HfLa2N in Immm, no. 71 | v2-sregTM | near-Fermi-level density of states (DOS, window half-width ≈ 0.2 eV) 0.852 states/eV per atom | average electron speed at the Fermi level 3.082 10⁵ m/s
Bi2KRbF8 in C2/m, no. 12 | HISS+SOC | calculated lowest direct band-gap energy E_dir 5.986 eV
Nb2Sr2O7 in C2/m, no. 12 | optB86b-vdW (remark: doubtful: it includes the strain energy of another functional's geometry) | formation energy per atom -3.10 eV/atom
InGa5Sb3As3 in P3m1 | DFT (PBEsol) | c44 25.63 GPa | VRH Poisson's ratio 0.263 | Vickers hardness H_V from an empirical formula 4.788 GPa | longitudinal sound speed in the polycrystalline material 4.235 km s⁻¹ | speed of sound (shear waves, polycrystal) 2.401 km s⁻¹ | θ_D^el 266.6 K
GaW2C in P6_3/mmc, no. 194, at a pressure of 3 GPa | MACE-MPA-0 (machine-learned potential) | wavenumber of the lowest-lying optical phonon at the Brillouin zone centre (negative if imaginary) 55.60 1/cm
Li2NaSe2S7 in Imm2, no. 44 | HSE06 hybrid DFT | calculated electronic band gap 0.00 eV
Pr2LiSe3H in Immm, no. 71 | DFT (PBEsol) | mass per unit volume 6.234 g/cm^3 | nearest-neighbor distance averaged over all atoms 2.499 Å | length of lattice vector a 3.998 Å | cell length b 4.514 Å | c 15.55 Å | average Se-site bond length (2 nearest neighbors) 2.650 Å
LiNa3Cs2AsP in Pm, no. 6 | PET-OMat-S (machine-learned potential) (remark: without LO-TO splitting) | maximum zone-center phonon frequency (no LO-TO splitting) 287 1/cm
NiSrF6 in R-3m, no. 166, (11-20) biaxial strain, ε = -4.5% | DFT (PBEsol) | mean atomic volume 11.6 Å³ per atom [measured: unstrained NiSrF6 (R-3m): volume = 12.02 Å³/atom (diffraction)]
BaBi5 in C2/m | r2SCAN meta-GGA | mean atomic volume 35.3 Å³ per atom
ZrTiSSe3 in P3m1, no. 156 | HSE06+D3(BJ) | Voigt–Reuss–Hill shear modulus 23.62 GPa | Hill-averaged Young's modulus 60.73 GPa | c11 141.1 GPa | c12 48.60 GPa | c13 12.90 GPa | c33 54.57 GPa
Pt6InSi in P4/mmm | DFT-LDA (remark: doubtful: it includes the strain energy of another functional's geometry) | formation energy per atom -0.38 eV/atom
SnCdBeSiP4 in I-4, no. 82 | PET-MAD-S 1.6 (machine-learned potential) | formation energy per atom -0.24 eV/atom
Al3AuSr in I4mm, no. 107 | r2SCAN meta-GGA | mean atomic volume 21.4 Å³ per atom
B4 ZnO, +3% shear deformation between [1-100] and [11-20] | Tersoff (force field) | wavenumber of the lowest-lying optical phonon at the Brillouin zone centre (negative if imaginary) 118.0 1/cm
BiZnSr2As in Cmc2_1, no. 36 | DFT (PBEsol) | mean atomic volume 30.0 Å³ per atom